DFT results

At the r²SCAN level, SrNi3Si4O12 in C2 shows a largest spin moment on one atom of 1.720 μB.

According to rSCAN, CuBaF4 in Cmc2_1, #36 (-1.5% biaxial strain in the (001) plane) has a largest spin moment on one atom of 0.780 μB.

At the r²SCAN level, VBiNi2O6 in Cmcm, #63 shows a largest spin moment on one atom of 1.660 μB.

At the PBE+U level, CoF2 in P4_2/mnm, #136 shows a largest spin moment on one atom of 2.697 μB. In the lab, CoF2 (P42/mnm) shows an ordered moment of 2.57 μB (rutile, powder, for Co, neutron diffraction).

According to GGA-PBE, FeMn3Cr2 in Amm2, #38 has a largest spin moment on one atom of 0.120 μB.

According to HSE03, Ba2MnHgS4 in P4/mmm (spins alternating (100) planes) has a largest spin moment on one atom of 4.106 μB.

At the r²SCAN level, Mn2Ag2Si2O7 in Ama2, #40 shows a largest spin moment on one atom of 4.490 μB.

At the GGA-PBE level, MnSr2Si3 in Pnnm, #58 shows a largest spin moment on one atom of 3.650 μB.

According to GGA-PBEsol, Mn2Sr2O5 in Pbam, #55 (spins ferromagnetic) has a largest spin moment on one atom of 3.483 μB. As measured, Mn2Sr2O5 (Pbam) has an ordered moment of 3.44 μB (for Mn, at 20 K, by neutron diffraction, on a powder).

According to PBE+U, HfCo3Rb2F12 in R-3m, #166 has a largest spin moment on one atom of 2.790 μB.

At the r²SCAN level, a two-dimensional crystal of MnBr2 (+1% biaxial strain in its plane) shows a largest spin moment on one atom of 4.533 μB, an energy relative to the unstrained cell of 1.211 meV/atom and a mean in-plane stress, positive in tension of 0.440 N/m.

According to PBE+U, spinel ZnFe2O4 in Fd-3m has a largest spin moment on one atom of 4.300 μB. In experiments on ZnFe2O4 (Fd-3m), the ordered moment is 4 μB (for Fe, 4.2 K).

At the GGA-PBEsol level, PtNi in R-3m, #166 (spins alternating (11-20) planes) shows a largest spin moment on one atom of 0.000 μB and an energy relative to the ferromagnetic start of 45.99 meV per Ni atom. Experiment gives Ni0.5Pt0.5 (alloy, Fm-3m) an ordered moment of 0.28 μB (for Ni, magnetic diffuse neutron scattering).

At the GGA-PBE level, FeTiBi2O6 in Amm2, #38 shows a largest spin moment on one atom of 3.478 μB.

At the GGA-PBE level, CoFeF4 in Cmmm shows a largest spin moment on one atom of 3.637 μB.

At the r²SCAN level, Nb2Fe2MnO8 in C2/c, #15 shows a largest spin moment on one atom of 4.520 μB.

According to WC, MnCs2Se2 in Ibam, #72 (on the lattice of Cs2MnTe2) has a largest spin moment on one atom of 4.171 μB.

According to LDA, CrIrK6F12 in R-3m, #166 (at 2 GPa) has a largest spin moment on one atom of 2.685 μB.

At the PW91 level, spinel Rh2CoO4 (at 6 GPa) shows a largest spin moment on one atom of 2.415 μB. As measured, Rh2CoO4 (cubic spinel, Fd-3m) at ambient pressure has an ordered moment of 3.11 μB (for Co, 4 K, neutron powder diffraction).

According to GGA-PBEsol, Na4RuIrO6 in C2 has a largest spin moment on one atom of 1.507 μB.

According to r²SCAN, CoMgO2 in R-3m, #166 has a largest spin moment on one atom of 2.657 μB.

According to HSE03, Cu2Mg5O7 in C2/m, #12 has a largest spin moment on one atom of 0.774 μB.

At the r²SCAN level, Bi2NiSr2O6 in Cmce, #64 shows a largest spin moment on one atom of 1.450 μB.

At the r²SCAN level, CrTaO4 in Cmmm (-3% biaxial strain in the (001) plane) shows a largest spin moment on one atom of 2.850 μB.

At the GGA-PBE level, ZrVS4 in Pc (spins ferromagnetic) shows a largest spin moment on one atom of 1.070 μB.

According to r²SCAN, Fe2Na6O5 in P4_2/mnm, #136 has a largest spin moment on one atom of 3.470 μB.

At the r²SCAN level, ReFeO3F2 in Cmcm, #63 shows a largest spin moment on one atom of 3.660 μB.

According to PBE+U, GaNiGd4 in F-43m, #216 has a largest spin moment on one atom of 7.070 μB.

At the LDA level, SnFeBa2O6 in P4/mmm, #123 shows a largest spin moment on one atom of 2.967 μB.

At the PBE+U level, GaGd3O6 in Cmc2_1, #36 shows a largest spin moment on one atom of 6.840 μB.

According to r²SCAN, Ag3Ni4FeO8 in C2/m, #12 has a largest spin moment on one atom of 3.960 μB.

At the r²SCAN level, Mn3VGeO7 in P63 shows a largest spin moment on one atom of 4.500 μB.